PET-MAD-S 1.6 (machine-learned potential) run on trigonal Mo3Nb3Al2C4 (P-3m1, #164), uniaxial strain ε = -0.5% along [11-20] finished: volume per atom = 12.9 Å³/atom
PBE+D3(BJ) run on trigonal Pt3SSe5 (P3m1, #156), +1% isotropic strain within the (0001) plane finished: volume per atom = 19.4 Å³/atom
MACE-MPA-0 (machine-learned potential) run on HfTi2NbN4 (P2/m) finished: volume per atom = 10.4 Å³/atom
PET-OMat-S (machine-learned potential) run on rhombohedral WNbSi2 (R-3m, #166) finished: volume per atom = 16.5 Å³/atom
rev-vdW-DF2 run on rhombohedral MoSTe (R3m, #160), -0.8% isotropic strain within the (0001) plane finished: volume per atom = 21.0 Å³/atom
PBE+D3 run on antifluorite lithium sulphide (Fm-3m, #225) finished: volume per atom = 14.9 Å³/atom; vs measured: volume = 15.62 Å³/atom (diffraction)
DFT-PBEsol run on CdCu3SnSiO8 (R3m), -2% biaxial strain in the (0001) plane finished: volume per atom = 11.0 Å³/atom
SevenNet-l3i5 (machine-learned potential) run on trigonal ordered W0.5Mo0.5SiC2 (P3m1, #156), ordered P3m1 structure with 20% unlike-atom pairs finished: volume per atom = 11.7 Å³/atom
DFT-PBE run on tetragonal ordered Mg0.5Hg0.5S (P4/mmm, #123) finished: volume per atom = 20.0 Å³/atom
rigid-ion Morse (force field) run on Sr3Ti2SnO9 (P4/mmm) finished: volume per atom = 12.5 Å³/atom
GFN1-xTB (tight binding) run on trigonal In3P2As (P3m1, #156) finished: volume per atom = 27.0 Å³/atom
DFT-PBEsol run on In2GaSb2Bi (Imm2), -3% uniaxial strain along [001] finished: volume per atom = 33.4 Å³/atom
rigid-ion Morse (force field) run on monoclinic lithium metazirconate, -0.5% isotropic strain within the (001) plane finished: volume per atom = 10.0 Å³/atom
DFT-PBE run on tetragonal GeSc2Se2Te2 (I-4m2, #119) finished: volume per atom = 26.9 Å³/atom
MACE-MPA-0 (machine-learned potential) run on rhombohedral ordered MgSn0.5Si0.5O3 (R3, #146), uniaxial strain ε = -1.5% along [0001] finished: volume per atom = 10.2 Å³/atom
DFT-PBE run on trigonal Ag2Cu7Sn2Bi (P3m1, #156) finished: volume per atom = 16.4 Å³/atom
EAM (force field) run on hcp Al (P63/mmc), -1% biaxial strain in the (0001) plane finished: volume per atom = 16.8 Å³/atom; vs measured: unstrained Al (Fm-3m): volume = 16.41 Å³/atom (diffraction)
rev-vdW-DF2 run on 1T-PtSe2 (P-3m1), -3% biaxial strain in the (0001) plane finished: volume per atom = 21.2 Å³/atom; vs measured: unstrained PtSe2 (P-3m1): volume = 20.18 Å³/atom (diffraction)
DFT (r2SCAN) run on paraelectric SBT (I4/mmm, #139), -2% isotropic strain within the (001) plane finished: volume per atom = 13.2 Å³/atom; vs measured: unstrained SrBi2Ta2O9 (I4/mmm): volume = 13.85 Å³/atom (diffraction)
MACE-MPA-0 (machine-learned potential) run on orthorhombic MnAl2Te4 (Fmm2, #42), -0.8% isotropic strain within the (001) plane finished: volume per atom = 32.1 Å³/atom
PET-OMAD-S (machine-learned potential) run on orthorhombic InCl (indium(I) chloride) (Cmcm, #63), uniaxial strain ε = -2.4% along [010] finished: volume per atom = 27.4 Å³/atom; vs measured: unstrained InCl (P213): volume = 29.56 Å³/atom (diffraction)
DFT-PBEsol run on orthorhombic CdHgZnSe3 (C222, #21) finished: volume per atom = 26.4 Å³/atom
DFT-PBEsol run on cubic HfPtSi (F-43m, #216) finished: volume per atom = 18.4 Å³/atom; vs measured: HfPtSi (Pnma): volume = 15.91 Å³/atom (diffraction)
PBE+D3(BJ) run on 1T-hafnium diselenide finished: volume per atom = 24.2 Å³/atom
DFT (LDA) run on trigonal TiSi5C6 (P3m1, #156) finished: volume per atom = 10.5 Å³/atom
DFT (r2SCAN) run on Pb2TiZrO6 (Fm-3m) finished: volume per atom = 13.2 Å³/atom
MACE-MPA-0 (machine-learned potential) run on NaI (Fm-3m) finished: volume per atom = 34.9 Å³/atom; vs measured: volume = 33.90 Å³/atom (diffraction)
optB88-vdW run on NbW (Cmmm), -1.5% uniaxial strain along [010] finished: volume per atom = 17.0 Å³/atom
PBE+D3(BJ) run on kesterite CZTSe, -1.5% isotropic strain within the (001) plane finished: volume per atom = 23.4 Å³/atom; vs measured: unstrained Cu2ZnSnSe4 (I-42m): volume = 22.93 Å³/atom (diffraction)
DFT (r2SCAN) run on cubic Mg3Sb2P4 (P-43m, #215), +2.4% isotropic strain within the (001) plane finished: volume per atom = 26.0 Å³/atom
DFT-PBE run on orthorhombic WHfO4 (Cmmm, #65), -2.4% isotropic strain within the (001) plane finished: volume per atom = 12.0 Å³/atom
SCAN run on CoFe (Cmmm), +1% uniaxial strain along [001] finished: volume per atom = 11.3 Å³/atom; vs measured: unstrained CoFe (Pm-3m): volume = 11.66 Å³/atom (diffraction)